Q: What does r²SCAN give for the Mo-Ru compound Mo5Ru (#123)?
A: The resistivity times mean free path, ρλ (along c) is 10.73 10⁻¹⁶ Ω m².

Task: estimate the GLLB-SC result for ScAlN2 (P-4m2) (+2% biaxial strain in the (110) plane, other dimensions held).
Answer: calculated smallest direct gap 5.186 eV

Task: estimate the r2SCAN+D3(BJ) result for HfSrSi2O7 (#63) (remark: doubtful).
Answer: hole mass (harmonic mean over directions) 3.986 m_e

Q: What does r²SCAN give for rubidium lanthanum lead fluoride (RbLaPbF6) (#143) (keeping the CsLaPbF6 lattice) (remark: without LO-TO splitting)?
A: The highest zone-center phonon is 373 cm-1.

Q: What does MACE-MPA-0 (machine-learned potential) give for Sn3Ge8Pb (P3m1)?
A: The bulk modulus is 54 GPa.

Q: What does r²SCAN give for CaGeP2 (#122)?
A: The calculated band gap is 1.10 eV.

Q: What does rVV10 give for aluminum indium selenide (AlInSe4) (#12)?
A: The formation energy is -0.45 eV/atom.

Task: estimate the r2SCAN+D3(BJ)-ATM result for BaPBiO6 (#149) (keeping the BaVBiO6 lattice).
Answer: lowest optical phonon at the zone centre (negative if imaginary) 86.30 cm⁻¹

Task: estimate the HSE result for palladium copper arsenide (Pd2CuAs) (#225).
Answer: formation energy -0.36 eV/atom

Task: estimate the r²SCAN result for CuNbO3 (C2/m) (-2% biaxial strain in the (001) plane).
Answer: volume 13.3 Å³/atom
In experiments on unstrained CuNbO3 (C2/m), the volume is 13.54 Å³/atom (diffraction).

Q: What does DFT-LDA give for beryllium selenide (#136) (uniaxial strain ε = +1% along [001])?
A: The calculated smallest direct gap is 3.148 eV.
Experiment gives unstrained BeSe (zincblende, F-43m) a smallest direct gap of 5.5 eV (direct gap at zone centre).

Q: What does r2SCAN+SOC give for ScMnRhPt (F-43m)?
A: The magnetic moment is 1.22 μB/atom.

Q: What does r²SCAN give for the Ba-Cu compound BaCu3 (#166) (keeping the BaPt3 lattice)?
A: The resistivity times mean free path, ρλ (along c) is 36.07 10⁻¹⁶ Ω m².

Task: estimate the HSE result for Lu2TeH4 (#166).
Answer: electron effective mass 0.57 m_e

Task: estimate the TPSS result for vanadium palladium silicide (V6PdSi) (#200) (remark: doubtful: it includes the strain energy of another functional's geometry).
Answer: formation energy -0.29 eV/atom

Q: What does GGA-PBEsol give for the Fe-Ir-Rh compound FeIr2Rh (#119) (at 4 gigapascals)?
A: The lowest optical phonon at the zone centre (negative if imaginary) is 143.1 cm⁻¹.